DFT results

[r2SCAN] Mg3Zn4Se7 in R3m: cell length a = 4.083 Å, length of lattice vector c = 70.38 Å
[r2SCAN] Hf3S8Sr2 in C2/m, fluorine on the sulfur site (F_S) (site 1 of 3), substituted fraction x = 1/16: cell length a = 14.36 Å, lattice parameter b = 7.693 Å, length of lattice vector c = 6.348 Å, change in average atomic volume = -0.456 %
[r2SCAN] Co4CuRu2 in P3m1: cell length a = 2.588 Å, length of lattice vector c = 28.69 Å
[HSE06] GeO8Sn6 in P6_3mc: cell length a = 7.472 Å, length of lattice vector c = 12.10 Å
[HSE06] Cs2Ni3S4 in Fmmm: cell length a = 5.935 Å, lattice parameter b = 10.06 Å, length of lattice vector c = 15.18 Å; vs observed: a = 5.934 Å (on the paper's own axes)
[PBEsol] CuMg3Y2 in P6_3/mmc, manganese on the magnesium site (Mn_Mg), dopant: Mn, 5.56%: cell length a = 5.818 Å, length of lattice vector c = 9.119 Å, average distance from the impurity site to the 12 nearest atoms = 3.007 Å, change in average atomic volume = -1.330 %
[r2SCAN] D022 Al3Nb, silver on the aluminum site (Ag_Al) (site 1 of 2), substituted fraction x = 1/27: cell length a = 3.846 Å, length of lattice vector c = 8.596 Å, average distance from the impurity site to the 12 nearest atoms = 2.842 Å, change in average atomic volume = 0.837 %
[r2SCAN] Ni6P4Sc in P-6m2: cell length a = 6.552 Å, length of lattice vector c = 3.493 Å
[r2SCAN] chalcopyrite CuGaSe2, bismuth on the selenium site (Bi_Se), substituted fraction x = 1/16: cell length a = 5.626 Å, length of lattice vector c = 11.26 Å, average distance from the impurity site to the 4 nearest atoms = 2.623 Å, change in average atomic volume = 2.073 %
[r2SCAN] Ba2GaSr in P4/mmm, lanthanum on the barium site (La_Ba), substituted fraction x = 1/16: cell length a = 4.180 Å, length of lattice vector c = 10.57 Å, average distance from the impurity site to the 13 nearest atoms = 3.981 Å, change in average atomic volume = -1.603 %
[r2SCAN] GeTe4Ti, atomically thin sheet: cell length a = 3.922 Å, lattice parameter b = 10.88 Å, vertical distance between the top and bottom atoms = 7.168 Å
[r2SCAN] Ge3RhSr in I4mm: cell length a = 4.459 Å, length of lattice vector c = 10.13 Å
[r²SCAN+rVV10] HfPd3SeTe7 in P3m1, lead on the palladium site (Pb_Pd) (site 3 of 3), substituted fraction x = 1/9: cell length a = 4.001 Å, length of lattice vector c = 23.06 Å, average distance from the impurity site to the 6 nearest atoms = 3.059 Å, change in average atomic volume = 3.295 %
[r²SCAN+rVV10] Cl4F2SnTl2 in C2/m: cell length a = 8.996 Å, lattice parameter b = 9.866 Å, length of lattice vector c = 6.656 Å
[PBEsol] B2Fe6Ge in Immm, carbon on the boron site (C_B) (next to 1 B and 8 Fe), substituted fraction x = 1/8: cell length a = 6.605 Å, lattice parameter b = 6.946 Å, length of lattice vector c = 7.558 Å, average distance from the impurity site to the 9 nearest atoms = 2.063 Å, change in average atomic volume = -0.620 %
[r2SCAN] ordered Ga0.75Al0.25P0.75Sb0.25 in P3m1: cell length a = 3.965 Å, length of lattice vector c = 26.23 Å
[r2SCAN] Fe2NbPd in P4/mmm: cell length a = 3.853 Å, length of lattice vector c = 3.723 Å
[PBEsol] MgNa2Se4Sn in I-4: cell length a = 6.895 Å, length of lattice vector c = 9.646 Å, theoretical density = 3.656 g cm⁻³, avg. NN distance rNN = 2.634 Å, shortest interatomic distance = 2.537 Å
[r2SCAN] Ba2N3Nb in C2/c: cell length a = 6.175 Å, lattice parameter b = 11.82 Å, length of lattice vector c = 13.28 Å; vs observed: a = 6.132 Å (diffraction, on the paper's own axes)
[r2SCAN] B3Ru7 in P6_3mc, phosphorus on the boron site (P_B), dopant: P, 16.7%: cell length a = 7.559 Å, length of lattice vector c = 4.748 Å, average distance from the impurity site to the 6 nearest atoms = 2.272 Å, change in average atomic volume = 3.060 %
[r2SCAN] D022 Al3V, palladium on the vanadium site (Pd_V), substituted fraction x = 1/9: cell length a = 3.768 Å, length of lattice vector c = 8.185 Å, average distance from the impurity site to the 12 nearest atoms = 2.763 Å, change in average atomic volume = 0.611 %
[r2SCAN] BaCuBi in P-6m2: cell length a = 4.681 Å, length of lattice vector c = 4.891 Å, theoretical density = 7.333 g cm⁻³, avg. NN distance rNN = 3.017 Å, shortest interatomic distance = 2.702 Å
[PBEsol] Al2NiO4 in I4_1/amd, selenium on the nickel site (Se_Ni), substituted fraction x = 1/4: cell length a = 5.808 Å, length of lattice vector c = 8.082 Å, average distance from the impurity site to the 4 nearest atoms = 2.116 Å, change in average atomic volume = 3.779 %
[r2SCAN] Al3Cu2NiZr3 in P-62m: cell length a = 6.518 Å, length of lattice vector c = 3.977 Å, theoretical density = 6.133 g cm⁻³, avg. NN distance rNN = 2.570 Å, average distance d_avg from Cu to the 9 nearest atoms = 2.708 Å